DFT results

NaNb2O4Br3 [Cmm2, #35] by a switching path (energies and Berry phases in r2SCAN+rVV10) → intrinsic coercive electric field Ec 4.7 MV/cm
CaMoB4 [P6/mmm, #191] by r²SCAN → width of the energy window where the principal components of Re ε differ in sign 0.00 eV, CIELAB chroma C*ab 3, CIELAB L* 73, CIE a* 1, color coordinate b* 3, minimum ħω_p over polarizations 2.58 eV
TlSe-type KInS2 [I4/mcm, #140] by r2SCAN+rVV10 → cell volume per atom 24.9 Å^3/atom; vs experiment: KInS2 (C2/c): volume 27.91 Å³/atom (diffraction)
ZrS3 [P21/m, #11] by r2SCAN+rVV10 → minimum optical vibrational frequency 83 cm^-1, maximum zone-center phonon frequency with LO-TO splitting 537 cm^-1